## α-molybdic oxide (Pnma)
rev-vdW-DF2 results
volume: 13 Å³/atom
observed: volume 12.69 Å³/atom (diffraction)